When α-CuV2O6 (P-1) is calculated with r2SCAN+U+rVV10, the calculated band gap is 1.91 eV.
We ran r2SCAN+rVV10 on AsK2Sb (P21/c) and found that its formation energy is -0.56 eV/atom.
When kesterite BeCu2Se4Sn is calculated with r2SCAN+rVV10, the volume is 21.3 Å³/atom.
We ran r²SCAN on zincblende magnesium sulfide and found that its lattice thermal conductivity along a at 300 K by the Boltzmann equation in r2SCAN is 43.27 W/(m K), its lattice thermal conductivity along b at 300 K by the Boltzmann equation in r2SCAN is 43.27 W/(m K), its lattice thermal conductivity along c at 300 K by the Boltzmann equation in r2SCAN is 43.27 W/(m K), its free path beyond which half of the heat is carried at 300 K by the Boltzmann equation in r2SCAN is 65.4 nm, its mean lattice thermal conductivity with one isotope of each element at 300 K by the Boltzmann equation in r2SCAN is 45.95 W/(m K) and its share of the heat-carrying phonons' scattering that is by four-phonon collisions at 300 K by the Boltzmann equation in r2SCAN is 11.9 %.
When LiMo2O4 (lithium molybdenum oxide) (Imma) is calculated with r2SCAN+U with independent particles and r2SCAN+U's gap, where absorption reaches 1 per μm (remark: by direct transitions alone, 0.08 eV above the indirect gap), the photon energy at which absorption reaches 1 per μm is 1.54 eV.
When LiMnVF6 (lithium manganese vanadium fluoride) (P321) is calculated with r2SCAN+U, the volume is 11.6 Å³/atom. Measurements on LiMnVF6 (P321) find a volume of 11.32 Å³/atom (293 K, diffraction).
We ran r²SCAN on MgCd2Te3 (magnesium cadmium telluride) (Cc) and found that its lattice thermal conductivity in its best direction at 300 K by the Boltzmann equation in r2SCAN is 4.15 W/(m K).
When AsInS4 (I-4) is calculated with HSE06 with spin-orbit coupling where it matters, over all directions, the electron effective mass is 0.83 m_e.
When intermetallic NbPd2 (Immm) is calculated with r²SCAN, the formation energy is -0.44 eV/atom.
We ran r²SCAN on Ti4AgCdC2 (titanium silver cadmium carbide) (P-6m2) and found that its formation energy is -0.57 eV/atom.
When orthorhombic Y2TiO5 (Pnma) is calculated with r2SCANh, the formation energy is -3.77 eV/atom.
When Ca6TiO8 (calcium titanium oxide) (Fm-3m) is calculated with r2SCAN+rVV10, the formation energy is -3.34 eV/atom.
When the (211) intermetallic FePd8 surface (I4/mmm) is calculated with r²SCAN, the work function is 4.70 eV.
We ran r²SCAN on intermetallic LaAg10Zn2 (C2/m) and found that its bulk modulus is 93 GPa.
When TiReSi (titanium rhenium silicide) (P-62m) is calculated with r²SCAN, the width of the hyperbolic range of photon energy is 0.00 eV, the chroma C* is 3, the lightness L* is 80.8, the redness a* is -1, the yellowness b* is 3 and the least plasma energy over polarisations is 1.70 eV.
When Hf4C3 (R-3m) is calculated with r²SCAN, the formation energy is -0.95 eV/atom.